CaLa₂CSn (space group P2/m) by DFT (r2SCAN) -> unit cell dimension a 5.053 Å, lattice parameter b 5.211 Å, c lattice constant 5.205 Å
ScNi₉In₂ intermetallic (space group R-3m) by DFT (r2SCAN) -> unit cell dimension a 4.795 Å, c lattice constant 23.47 Å
chromium rhodium arsenide CrRhAs (space group P31m), Cu dopant on a Cr site, 1 in every 9 substituted by DFT (r2SCAN) (remark: not the ground state) -> unit cell dimension a 6.454 Å, c lattice constant 3.713 Å, average of the 11 shortest interatomic distances from the doping site 2.812 Å, change in cell volume per atom -0.692 %
TaPtCu₄ intermetallic (space group F-43m), Zn dopant on a Cu site, 1 in every 16 substituted by DFT (r2SCAN) -> unit cell dimension a 6.752 Å, average of the 6 shortest interatomic distances from the doping site 2.387 Å, change in cell volume per atom 0.531 %
yttrium palladium antimonide YPd₆Sb (space group P4/mmm) by DFT (r2SCAN) -> unit cell dimension a 5.710 Å, c lattice constant 4.098 Å
Ir₃Ni intermetallic (space group I4/mmm) by DFT (r2SCAN) -> unit cell dimension a 3.756 Å, c lattice constant 7.583 Å, calculated density 19.72 g cm⁻³, nearest-neighbor distance averaged over all atoms 2.656 Å, minimum distance between any two atoms 2.656 Å
zirconium boride ZrB₂ (space group P-3m1), Ni dopant on a Zr site, 1 in every 18 substituted by DFT (r2SCAN) -> unit cell dimension a 3.158 Å, c lattice constant 3.557 Å, average of the 12 shortest interatomic distances from the doping site 2.589 Å, change in cell volume per atom -0.439 %
Mg₃La₃Pt₂Pd intermetallic (space group P-62m) by DFT (r2SCAN) -> unit cell dimension a 7.710 Å, c lattice constant 4.142 Å, calculated density 7.680 g cm⁻³, nearest-neighbor distance averaged over all atoms 2.928 Å, minimum distance between any two atoms 2.751 Å
Li₃SbO₄ (space group P2/c) by hybrid DFT (HSE06) -> unit cell dimension a 5.117 Å, lattice parameter b 6.079 Å, c lattice constant 5.109 Å, calculated density 4.551 g cm⁻³, nearest-neighbor distance averaged over all atoms 1.994 Å, conventional-cell β 108.5 degrees; vs experiment: a = 5.146, b = 6.079, c = 5.129 Å (single crystal, 293 K, single-crystal X-ray diffraction, on the paper's own axes)
4H-ZnS (space group P6₃mc) by hybrid DFT (HSE06) -> unit cell dimension a 3.835 Å, c lattice constant 12.54 Å; vs experiment: a = 3.814, c = 12.46 Å (4H)
ordered GaSe₀.₅S₀.₅ (space group R3m) by r²SCAN+D3(BJ) -> unit cell dimension a 3.667 Å, c lattice constant 23.63 Å, calculated density 4.534 g cm⁻³, nearest-neighbor distance averaged over all atoms 2.392 Å, average layer-to-layer distance 7.878 Å
Cd₈Hg₂Te₃SSe₆ (space group Pm) by DFT (PBEsol) (remark: doubtful: the k-mesh, or the interpolation on it, may be too coarse) -> unit cell dimension a 7.575 Å, lattice parameter b 4.389 Å